First-principles data

Q: What does HSE06@PBE give for a neutral carbon vacancy (V(C)) (next to 2 Ge and 1 Sn) in a sheet of ordered Sn0.5Ge0.5C (32-atom cell) (remark: doubtful)?
A: The calculated largest energy gap near the Fermi level is 0.957 eV.

Q: What does HSE give for a hafnium-for-niobium substitution (Hf(Nb)) in high-temperature tetragonal niobium oxide phosphate (1 in 4)?
A: The calculated largest energy gap near the Fermi level is 4.490 eV and the calculated gap between the highest occupied and lowest unoccupied levels is 0.000 eV.

Q: What does r2SCANh give for an oxygen-for-nitrogen substitution (O(N)) (site 1 of 2) in β-NaFeO2-type magnesium silicon nitride (12.5% O)?
A: The calculated largest energy gap near the Fermi level is 2.153 eV, the calculated gap between the highest occupied and lowest unoccupied levels is 1.408 eV, the net magnetic moment of the simulation cell (spin only) is 1 μB and the largest local magnetic moment (spin contribution) is 0.240 μB.
Measurements on undoped MgSiN2 (Pna21) find a band gap of 5.6 eV (X-ray emission and absorption).

Q: What does rev-vdW-DF2 give for a neutral gallium vacancy (V(Ga)) (site 3 of 4) in ordered GaTe0.25Se0.75 (P3m1, #156) (32-atom cell)?
A: The calculated largest energy gap near the Fermi level is 0.293 eV and the calculated gap between the highest occupied and lowest unoccupied levels is 0.000 eV.

Task: estimate the HSEsol result for a nitrogen-for-oxygen substitution (N(O)) (6-fold site) in O6SnSr2Zr (I4/m, #87) (16.7% N).
Answer: calculated largest energy gap near the Fermi level 3.421 eV, net magnetic moment of the simulation cell (spin only) 1 μB and largest local magnetic moment (spin contribution) 0.596 μB

Task: estimate the HSE result for ordered In0.5Ga0.5S (P63mc, #186) (under +1.5% of biaxial strain in the (0001) plane).
Answer: calculated largest energy gap near the Fermi level 1.593 eV and calculated gap between the highest occupied and lowest unoccupied levels 1.593 eV

Task: estimate the RPBE result for an antimony-for-germanium substitution (Sb(Ge)) in ordered Ge0.5Si0.5O2 (C2221, #20) (1 in 4).
Answer: calculated largest energy gap near the Fermi level 2.362 eV and calculated gap between the highest occupied and lowest unoccupied levels 0.642 eV

Q: What does GGA-PBE give for a neutral Ti interstitial in ZrTi3O8 (C222) (36-atom cell)?
A: The calculated largest energy gap near the Fermi level is 2.466 eV and the calculated gap between the highest occupied and lowest unoccupied levels is 0.053 eV.

Task: estimate the HSE result for ordered Cd0.5Hg0.5Se (P-4m2, #115).
Answer: calculated largest energy gap near the Fermi level 0.767 eV and calculated gap between the highest occupied and lowest unoccupied levels 0.767 eV

Q: What does HSE06@PBE give for a carbon-for-nitrogen substitution (C(N)) (site 1 of 3) in BaN8Si6 (Imm2, #44) (6.25% C)?
A: The calculated largest energy gap near the Fermi level is 1.893 eV, the calculated gap between the highest occupied and lowest unoccupied levels is 1.783 eV, the net magnetic moment of the simulation cell (spin only) is 1 μB and the largest local magnetic moment (spin contribution) is 0.212 μB.

Q: What does DFT-LDA give for Ag substituting for Mn in MnTiO3 (R3c) (1 in 8)?
A: The calculated largest energy gap near the Fermi level is 0.666 eV and the calculated gap between the highest occupied and lowest unoccupied levels is 0.000 eV.

Task: estimate the HSE result for ordered Mg0.8Zn0.2O (R-3m, #166).
Answer: calculated largest energy gap near the Fermi level 5.263 eV and calculated gap between the highest occupied and lowest unoccupied levels 5.263 eV

Task: estimate the HSE06@PBE result for ordered Sn0.2Si0.8C (R3m, #160).
Answer: calculated largest energy gap near the Fermi level 1.613 eV and calculated gap between the highest occupied and lowest unoccupied levels 1.613 eV

Q: What does GGA-PBEsol give for a neutral germanium antisite on the tin site (Ge(Sn)) in ordered Sn0.5Ge0.5O2 (Cmmm, #65) (24-atom cell)?
A: The calculated largest energy gap near the Fermi level is 0.685 eV and the calculated gap between the highest occupied and lowest unoccupied levels is 0.685 eV.

Task: estimate the PBE0 result for Sc3InN4 (R-3m).
Answer: calculated largest energy gap near the Fermi level 2.415 eV and calculated gap between the highest occupied and lowest unoccupied levels 2.415 eV

Task: estimate the r²SCAN result for a carbon-for-nitrogen substitution (C(N)) in GaN (gallium(III) nitride) (I-4m2, #119) (under -2.4% of biaxial strain in the (001) plane, 1 in 16) (remark: doubtful: the moment doesn't fit the electron count, so bands are partly filled on this k-mesh).
Answer: calculated largest energy gap near the Fermi level 1.956 eV and calculated gap between the highest occupied and lowest unoccupied levels 0.000 eV
When undoped GaN (hexagonal, P63mc) is measured, the band gap is 3.4 eV.

Q: What does optB88-vdW give for a neutral oxygen vacancy (V(O)) (4-fold site) in ZrO2 (zirconium oxide) (Pca21, #29) (24-atom cell)?
A: The calculated largest energy gap near the Fermi level is 2.272 eV and the calculated gap between the highest occupied and lowest unoccupied levels is 1.107 eV.
Measurements on undoped ZrO2 (phase not stated) find a band gap of 5.8 eV.

Q: What does GGA-PBEsol give for a neutral oxygen vacancy (V(O)) (next to 3 Hf) in Hf2O8SnZr (Pmmm, #47) (24-atom cell)?
A: The calculated largest energy gap near the Fermi level is 2.223 eV and the calculated gap between the highest occupied and lowest unoccupied levels is 0.000 eV.

Task: estimate the GGA-PBEsol result for a neutral antimony vacancy (V(Sb)) in Mg3Sb2 (magnesium antimonide) (P-3m1, #164) (under -1.5% of biaxial strain in the (0001) plane, 45-atom cell).
Answer: calculated largest energy gap near the Fermi level 0.329 eV and calculated gap between the highest occupied and lowest unoccupied levels 0.000 eV
Experiment gives undoped Mg3Sb2 (P-3m1) a band gap of 0.8 eV.

Q: What does HSEsol give for rutile HfO2 (P42/mnm)?
A: The calculated largest energy gap near the Fermi level is 5.497 eV and the calculated gap between the highest occupied and lowest unoccupied levels is 5.497 eV.
When HfO2 (phase not stated) is measured, the band gap is 5.8 eV (approximate).

Task: estimate the GGA-PBEsol result for ordered Ge0.5Si2.5N4 (I-4, #82).
Answer: calculated largest energy gap near the Fermi level 3.560 eV and calculated gap between the highest occupied and lowest unoccupied levels 3.560 eV

Q: What does r2SCANh give for a cadmium-for-indium substitution (Cd(In)) (site 2 of 2) in AlGa3In2P6 (Cm, #8) (16.7% Cd)?
A: The calculated largest energy gap near the Fermi level is 1.266 eV, the calculated gap between the highest occupied and lowest unoccupied levels is 0.105 eV, the net magnetic moment of the simulation cell (spin only) is 1 μB and the largest local magnetic moment (spin contribution) is 0.098 μB.

Task: estimate the GGA-PBE result for a two-dimensional crystal of ordered In0.5Ga0.5Te.
Answer: calculated largest energy gap near the Fermi level 1.443 eV and calculated gap between the highest occupied and lowest unoccupied levels 1.443 eV

Q: What does PBE0 give for MgZnO2 (P3m1)?
A: The calculated largest energy gap near the Fermi level is 4.857 eV and the calculated gap between the highest occupied and lowest unoccupied levels is 4.857 eV.
Experiment gives MgZnO2 (alloy, P63mc) a band gap of 4.5 eV (film).

Task: estimate the PBE+D3 result for a sheet of GeP.
Answer: calculated largest energy gap near the Fermi level 1.698 eV and calculated gap between the highest occupied and lowest unoccupied levels 1.698 eV

Task: estimate the HSE result for AlN3Sc2 (P-3m1, #164).
Answer: calculated largest energy gap near the Fermi level 1.426 eV and calculated gap between the highest occupied and lowest unoccupied levels 1.426 eV

Q: What does GGA-PBEsol give for a neutral As vacancy in cubic BAs (F-43m) (32-atom cell)?
A: The calculated largest energy gap near the Fermi level is 0.743 eV and the calculated gap between the highest occupied and lowest unoccupied levels is 0.000 eV.
In the lab, undoped BAs (zincblende, F-43m) shows a band gap of 1.82 eV.

Task: estimate the r²SCAN result for AlGa3In2N6 (P3m1, #156).
Answer: calculated largest energy gap near the Fermi level 0.914 eV and calculated gap between the highest occupied and lowest unoccupied levels 0.914 eV

Task: estimate the HSE06+D4 result for a neutral indium vacancy (V(In)) in ordered In0.25Al0.75N (P3m1, #156) (32-atom cell) (remark: doubtful).
Answer: calculated largest energy gap near the Fermi level 0.789 eV and net magnetic moment of the simulation cell (spin only) 3 μB

Q: What does PBE0 give for a tellurium-for-iodine substitution (Te(I)) in Ba2CsI2P (P-6m2, #187) (1 in 8)?
A: The calculated largest energy gap near the Fermi level is 1.815 eV, the calculated gap between the highest occupied and lowest unoccupied levels is 0.000 eV, the net magnetic moment of the simulation cell (spin only) is 1 μB and the largest local magnetic moment (spin contribution) is 0.231 μB.

Q: What does optB86b-vdW give for ordered Si0.5Ge2.5N4 (I-4, #82)?
A: The calculated largest energy gap near the Fermi level is 2.128 eV and the calculated gap between the highest occupied and lowest unoccupied levels is 2.128 eV.

Task: estimate the HSE result for a neutral oxygen self-interstitial (O(i)) in ordered Ba0.5Sr0.5TiO3 (Cm, #8) (30-atom cell).
Answer: calculated largest energy gap near the Fermi level 3.382 eV and calculated gap between the highest occupied and lowest unoccupied levels 3.382 eV
As measured, Ba0.5Sr0.5TiO3 (alloy, Pm-3m) has a band gap of 3.46 eV (film, optical absorption edge).